First-principles data

Formula, Symmetry, System, Method, Remark, Result, expt.
YIr₂, Fd-3m, constrained to the YAl₂ lattice, rSCAN, -, density of states within about 0.2 eV of the Fermi level 0.655 states/eV per atom, -
WReSe₄, -, two-dimensional structure, r²SCAN, -, density of states within about 0.2 eV of the Fermi level 0.318 states/eV per atom, -
SiS₂, P6₃/mmc, -, r²SCAN, -, density of states within about 0.2 eV of the Fermi level 0.085 states/eV per atom, -
VReS₄, P-6m2, constrained to the MoReS₄ lattice, rev-vdW-DF2, -, density of states within about 0.2 eV of the Fermi level 0.907 states/eV per atom; spin polarisation near the Fermi level 4.36 %; largest spin moment on one atom 0.321 μB, -
Cu₃Au₃Sn₂, R-3m, -, r²SCAN+rVV10, -, density of states within about 0.2 eV of the Fermi level 0.243 states/eV per atom, -
ThIr₂Si₂, P4/nmm, -, GGA-PBEsol, -, density of states within about 0.2 eV of the Fermi level 0.517 states/eV per atom, -
alpha-Sn, -, -, r²SCAN, -, density of states within about 0.2 eV of the Fermi level 0.030 states/eV per atom; shear modulus (Hill average) 25.05 GPa; Young's modulus (Hill average) 62.91 GPa; elastic constant C11 66.58 GPa; elastic constant C12 31.05 GPa; elastic constant C44 31.54 GPa, "C11 = 69 GPa (semiconducting form), C12 = 29.3 GPa (semiconducting form), C44 = 36.2 GPa (inelastic neutron scattering); Sn (tetragonal, I41/amd): shear modulus = 18.4 GPa; Sn (β (tetragonal), I41/amd): Young's modulus = 44 GPa"
Ta₂Si₃C₃Sn₂, R3m, constrained to the Ge₂Si₃C₃Sn₂ lattice, r²SCAN+rVV10, -, density of states within about 0.2 eV of the Fermi level 0.573 states/eV per atom, -
L11 CoPt, R-3m, -, GGA-PBEsol, -, density of states within about 0.2 eV of the Fermi level 1.019 states/eV per atom; mean Fermi velocity 4.077 10⁵ m/s; spin polarisation near the Fermi level -63.89 %; shear modulus (Hill average) 127.0 GPa; Young's modulus (Hill average) 326.9 GPa; largest spin moment on one atom 1.895 μB, "CoPt (P4/mmm): ordered moment = 1.7 μB (powder, for Co, neutron diffraction); CoPt (phase not stated): Young's modulus = 196.13 GPa (tempered after quenching, partly ordered)"
TaWTe₄, P-6m2, -, r²SCAN, -, density of states within about 0.2 eV of the Fermi level 0.482 states/eV per atom, -
HfTi2Se5Te, -, sheet, rev-vdW-DF2, -, density of states within about 0.2 eV of the Fermi level 0.284 states/eV per atom, -
Mo₆SiAs, Pm-3, -, r²SCAN, -, density of states within about 0.2 eV of the Fermi level 0.473 states/eV per atom, -
VHfS₄, C2/m, -, r²SCAN, -, density of states within about 0.2 eV of the Fermi level 0.338 states/eV per atom; spin polarisation near the Fermi level 89.39 %; largest spin moment on one atom 1.193 μB, -
MnFeNi, P3m1, -2.25% [0001] uniaxial strain, r²SCAN, -, density of states within about 0.2 eV of the Fermi level 1.177 states/eV per atom; mean Fermi velocity 2.964 10⁵ m/s, -
Sr₂MnPtO₆, P4/mmm, -, LDA (VWN), -, density of states within about 0.2 eV of the Fermi level 0.603 states/eV per atom; spin polarisation near the Fermi level 28.86 %, -
ordered Ta₀.₅Nb₀.₅N, P3m1, -, LAK, -, density of states within about 0.2 eV of the Fermi level 0.227 states/eV per atom; mean Fermi velocity 3.200 10⁵ m/s, -
MgFeO₂, R-3m, "biaxial ε∥ = -0.8%, (0001) plane", GGA-PBE, -, density of states within about 0.2 eV of the Fermi level 0.404 states/eV per atom; mean Fermi velocity 2.008 10⁵ m/s; spin polarisation near the Fermi level -100 %; largest spin moment on one atom 3.551 μB, -
ScAlBi2, R-3m, -, PW91, -, density of states within about 0.2 eV of the Fermi level 0.556 states/eV per atom; mean Fermi velocity 5.009 10⁵ m/s, -
NiAuMg₂, P4/mmm, "(110)-plane biaxial strain: +1%, cell clamped out of plane", revPBE, -, density of states within about 0.2 eV of the Fermi level 0.461 states/eV per atom; mean Fermi velocity 6.572 10⁵ m/s, -
W₂RuAl₅, P4/mmm, shear strain of +3.38% between the [100] and [001] directions, GGA-PBEsol, -, density of states within about 0.2 eV of the Fermi level 0.562 states/eV per atom; shear stress 3.362 GPa, -
rutile WO₂, -, "biaxial ε∥ = +1.6%, (001) plane", SCAN, -, "density of states within about 0.2 eV of the Fermi level 0.261 states/eV per atom; energy relative to the unstrained cell 12.24 meV/atom; mean in-plane stress, positive in tension 11.44 GPa", -
Pb₂RuSnO₆, P4/mmm, -, GGA-PBEsol, -, density of states within about 0.2 eV of the Fermi level 0.376 states/eV per atom, -
sobolevskite (PdBi), -, constrained to the PdTe lattice, GGA-PBEsol, -, "density of states within about 0.2 eV of the Fermi level 0.436 states/eV per atom; mean Fermi velocity 8.869 10⁵ m/s; Drude plasma energy (mean over directions) 7.211 eV; Drude plasma energy (in the basal plane) 7.435 eV; Drude plasma energy (along c) 6.740 eV; resistivity times mean free path, ρλ (mean over directions) 9.692 10⁻¹⁶ Ω m²", -
Fe₂CoNi, Pmmm, -0.5% [010] uniaxial strain, LAK, -, density of states within about 0.2 eV of the Fermi level 0.799 states/eV per atom; mean Fermi velocity 3.416 10⁵ m/s; spin polarisation near the Fermi level -69.15 %; largest spin moment on one atom 2.905 μB, -
ordered Sn₀.₅Ge₀.₅, Imm2, "biaxial ε∥ = -0.5%, (001) plane", GGA-PBE, -, "density of states within about 0.2 eV of the Fermi level 0.054 states/eV per atom; energy relative to the unstrained cell 0.457 meV/atom; mean in-plane stress, positive in tension -0.406 GPa", -
CrFeCoSi, F-43m, 5 GPa, GGA-PBEsol, -, density of states within about 0.2 eV of the Fermi level 0.900 states/eV per atom; mean Fermi velocity 1.650 10⁵ m/s; spin polarisation near the Fermi level 18.64 %; largest spin moment on one atom 2.229 μB, -
B19 TiPd, Pmma, +1.5% uniaxial strain along [010], revPBE, -, density of states within about 0.2 eV of the Fermi level 1.272 states/eV per atom; mean Fermi velocity 2.727 10⁵ m/s, -
TaNb₂N₃, Immm, -, LAK, -, density of states within about 0.2 eV of the Fermi level 0.442 states/eV per atom, -
VWSe4, P-6m2, on the lattice of TaWSe4, DFT-LDA, -, density of states within about 0.2 eV of the Fermi level 0.395 states/eV per atom; spin polarisation near the Fermi level -25.72 %; largest spin moment on one atom 0.699 μB, -
Co₂C, Pnnm, "biaxial ε∥ = +3.6%, (001) plane", DFT-LDA, -, density of states within about 0.2 eV of the Fermi level 1.066 states/eV per atom, -
VS₂, -, "two-dimensional structure, -2.4% in-plane biaxial strain", GGA-PBEsol, doubtful, density of states within about 0.2 eV of the Fermi level 0.748 states/eV per atom; largest spin moment on one atom 0.008 μB; energy relative to the unstrained cell 13.01 meV/atom, -
Ni, Fm-3m, -, GGA-PBE, -, density of states within about 0.2 eV of the Fermi level 1.689 states/eV per atom; mean Fermi velocity 2.804 10⁵ m/s; spin polarisation near the Fermi level -79.87 %; shear modulus (Hill average) 93.94 GPa; Young's modulus (Hill average) 243.1 GPa; elastic constant C11 275.3 GPa, "shear modulus = 80 GPa, Young's modulus = 199.5 GPa (fcc), C11 = 244 GPa (single crystal, 298 K)"